Computed values

At the r²SCAN, harmonic level, Tb2FeGa6 (Fm-3m, #225) shows a lowest zone-center optical phonon frequency from r2SCAN (imaginary modes shown as negative) of 74 1/cm, a highest Γ-point phonon frequency without LO-TO splitting (r2SCAN) of 258 1/cm, a DFT (r2SCAN) frequency of the lowest-lying period-doubling lattice mode (imaginary taken as negative) of 59 1/cm, a largest imaginary phonon frequency (r2SCAN, given as negative, 0 if none) of 0 1/cm, a phonon cutoff frequency from r2SCAN of 272 1/cm and a r2SCAN phonon frequency averaged over all modes of 148 1/cm.

At the r²SCAN, harmonic level, PbLu2S4 (Pnma, #62) (element: Pb) shows a lowest zone-center optical phonon frequency from r2SCAN (imaginary modes shown as negative) of 17 1/cm, a highest Γ-point phonon frequency without LO-TO splitting (r2SCAN) of 342 1/cm, a DFT (r2SCAN) frequency of the lowest-lying period-doubling lattice mode (imaginary taken as negative) of 15 1/cm, a largest imaginary phonon frequency (r2SCAN, given as negative, 0 if none) of 0 1/cm, a phonon cutoff frequency from r2SCAN of 345 1/cm and a r2SCAN phonon frequency averaged over all modes of 165 1/cm.

According to r²SCAN, harmonic, NbBO4 (I41/amd) has a lowest zone-center optical phonon frequency from r2SCAN (imaginary modes shown as negative) of 150 1/cm, a highest Γ-point phonon frequency without LO-TO splitting (r2SCAN) of 986 1/cm, a DFT (r2SCAN) frequency of the lowest-lying period-doubling lattice mode (imaginary taken as negative) of 125 1/cm, a largest imaginary phonon frequency (r2SCAN, given as negative, 0 if none) of 0 1/cm, a phonon cutoff frequency from r2SCAN of 1145 1/cm and a r2SCAN phonon frequency averaged over all modes of 543 1/cm.

At the r²SCAN, harmonic level, MgSn2O5 (C2/c) shows a lowest zone-center optical phonon frequency from r2SCAN (imaginary modes shown as negative) of 121 1/cm, a highest Γ-point phonon frequency without LO-TO splitting (r2SCAN) of 725 1/cm, a DFT (r2SCAN) frequency of the lowest-lying period-doubling lattice mode (imaginary taken as negative) of 67 1/cm, a largest imaginary phonon frequency (r2SCAN, given as negative, 0 if none) of 0 1/cm, a phonon cutoff frequency from r2SCAN of 783 1/cm and a r2SCAN phonon frequency averaged over all modes of 379 1/cm.

According to r²SCAN, harmonic, low-pressure Mg3BN3 has a lowest zone-center optical phonon frequency from r2SCAN (imaginary modes shown as negative) of 52 1/cm, a highest Γ-point phonon frequency without LO-TO splitting (r2SCAN) of 1848 1/cm, a DFT (r2SCAN) frequency of the lowest-lying period-doubling lattice mode (imaginary taken as negative) of 28 1/cm, a largest imaginary phonon frequency (r2SCAN, given as negative, 0 if none) of -67 1/cm and a phonon cutoff frequency from r2SCAN of 1848 1/cm.

According to r²SCAN, harmonic, Zn4TeSe3 (R3m, #160) has a lowest zone-center optical phonon frequency from r2SCAN (imaginary modes shown as negative) of 39 1/cm, a highest Γ-point phonon frequency without LO-TO splitting (r2SCAN) of 235 1/cm, a DFT (r2SCAN) frequency of the lowest-lying period-doubling lattice mode (imaginary taken as negative) of 24 1/cm, a largest imaginary phonon frequency (r2SCAN, given as negative, 0 if none) of 0 1/cm, a phonon cutoff frequency from r2SCAN of 242 1/cm and a r2SCAN phonon frequency averaged over all modes of 145 1/cm.

According to r²SCAN, harmonic, magnesite (MgCO3) (R-3c, #167) has a lowest zone-center optical phonon frequency from r2SCAN (imaginary modes shown as negative) of 218 1/cm, a highest Γ-point phonon frequency without LO-TO splitting (r2SCAN) of 1459 1/cm, a DFT (r2SCAN) frequency of the lowest-lying period-doubling lattice mode (imaginary taken as negative) of 141 1/cm, a largest imaginary phonon frequency (r2SCAN, given as negative, 0 if none) of 0 1/cm, a phonon cutoff frequency from r2SCAN of 1606 1/cm and a r2SCAN phonon frequency averaged over all modes of 600 1/cm. Experimentally, it has a highest zone-centre phonon of 1446 cm⁻¹ (single crystal, Raman).

At the harmonic phonons (r²SCAN, with PBEsol+U's Born charges) level, Mg5VO6 (C2/m, #12) (element: V) shows a lowest zone-center optical phonon frequency from r2SCAN (imaginary modes shown as negative) of 269 1/cm, a highest Γ-point phonon frequency without LO-TO splitting (r2SCAN) of 585 1/cm, a DFT (r2SCAN) frequency of the lowest-lying period-doubling lattice mode (imaginary taken as negative) of 171 1/cm, a largest imaginary phonon frequency (r2SCAN, given as negative, 0 if none) of 0 1/cm, a phonon cutoff frequency from r2SCAN of 686 1/cm and a r2SCAN phonon frequency averaged over all modes of 390 1/cm.